crystal, symmetry, case, lab value, functional, remark, result
tetragonal Si2CGe, P-4m2, "Al_Si defect (next to 4 C), 12.5% Al", -, DFT (r2SCAN), -, D(E) averaged from about 0.4 eV below to about 0.4 eV above E_F 0.126 states/eV per atom
FeCo3, -, "(001) film, about 8 Å thick ({111} on the underlying cubic axes)", -, DFT-PBEsol, -, a-axis length 2.473 Å; lattice constant b 4.251 Å; average distance from each atom to its closest neighbor 2.428 Å; thickness between the outermost atoms 6.055 Å
theta-aluminum(III) oxide, C2/m, "neutral O_i defect, 30-atom cell", "undoped Al2O3 (θ, C2/m): band gap = 7.4 eV", HSE06@PBE, -, calculated largest E_g near the Fermi energy 5.824 eV; calculated occupied-unoccupied gap 5.824 eV
orthorhombic TiV3O8 (titanium vanadium oxide), Cmmm, "Cl_O defect (site 1 of 3), 1 in 16", -, DFT (r2SCAN), doubtful: it includes the strain energy of another functional's geometry, substitution energy 1.86 eV
monoclinic ordered Hf0.5Zr0.5O2, P21, "(001) surface plane, 10.4 Å film", -, DFT-PBEsol, -, surface energy 2.24 J/m^2
3R-WS2, R3m, "sheet, 1 layer", "WS2 (R3m): ionisation energy = 5.74 eV (film, 1 layer)", DFT (LDA), -, VBM depth below vacuum 5.94 eV
monoclinic Ni-Cu compound Ni2Cu5, C2/m, "(100) surface plane, 8.2 Å film", -, DFT-PBEsol, -, D(E) averaged from about 0.2 eV below to about 0.2 eV above E_F 0.663 states/eV per atom
B20 manganese silicide, P213, "(001) surface plane, 8.9 Å film", -, DFT (LDA), -, D(E) averaged from about 0.2 eV below to about 0.2 eV above E_F 0.655 states/eV per atom; near-E_F spin polarization -29.64 %; largest on-site spin moment 2.768 μB
trigonal AuCuSb2 (gold copper antimonide), P-3m1, "(10-10) surface plane, 7.5 Å film", -, DFT-PBE, -, vacuum work function 4.25 eV
Hf2Zr2C3, R3m, "neutral C vacancy (site 2 of 3), 28-atom cell, from the pure elements", -, WC, doubtful: it includes the strain energy of another functional's geometry, energy of formation 2.14 eV
B20 nickel monosilicide, -, -, -, DFT-PBEsol, -, D(E) averaged from about 0.2 eV below to about 0.2 eV above E_F 0.334 states/eV per atom
monoclinic ScInSi2O7, C2, -, -, PW91, -, average volume per atom 12.1 A^3/atom
inverse perovskite Ba3PbO, -, -, -, SevenNet-l3i5 (machine-learned potential), -, formation enthalpy -1.40 eV atom⁻¹
spinel magnesium indate, Fd-3m, "neutral H_i defect, 28-atom cell", -, LAK, doubtful, total magnetic moment per cell 0.222 μB; largest on-site spin moment 0.028 μB
orthorhombic NaLiH4N2, Fdd2, -, -, PBE+D3(BJ), doubtful: it includes the strain energy of another functional's geometry, formation enthalpy -0.48 eV atom⁻¹
rhombohedral ordered Ga0.5Al0.5P, R3m, "(11-20) surface plane, 5.8 Å film", -, DFT-PBE, -, electron affinity 5.03 eV
hexagonal Ti3W2Si3 (titanium tungsten silicide), P63/mcm, -, -, DFT (r2SCAN), -, average volume per atom 15.1 A^3/atom
monoclinic Au-Cu-Sn compound AuCu3Sn4, C2/m, -, -, DFT (r2SCAN), doubtful: it includes the strain energy of another functional's geometry, formation enthalpy -0.03 eV atom⁻¹
monoclinic Y2Sc3AlN6 (yttrium scandium aluminum nitride), C2/m, "(010) surface plane, 14.6 Å film", -, DFT (LDA), doubtful: it includes the strain energy of another functional's geometry, surface energy 2.66 J/m^2
Mo4SeTe7, P3m1, "neutral Mo vacancy (site 4 of 4), 36-atom cell", -, rev-vdW-DF2, -, average displacement of first-nearest-neighbor atoms away from the defect site -0.083 Å; largest displacement magnitude among host-lattice atoms 0.098 Å
trigonal Nb8CN7, P-3m1, -, -, DFT-PBE, -, a-axis length 5.995 Å; unit cell dimension c 5.534 Å
tetragonal Co-Ni-Pt compound CoNiPt2, I4/mmm, -, -, EAM (force field), -, polycrystalline transverse sound velocity 1.919 km s⁻¹; Debye temperature Θ_D from the average sound velocity 275.9 K
Li2Au5, C2/m, "(100) surface, 14.0 Å film", -, DFT-PBE, -, vacuum work function 4.61 eV
ZrGeO4, I41/a, "(001) surface, 5.3 Å film", -, DFT-PBE, -, calculated band gap E_g 3.73 eV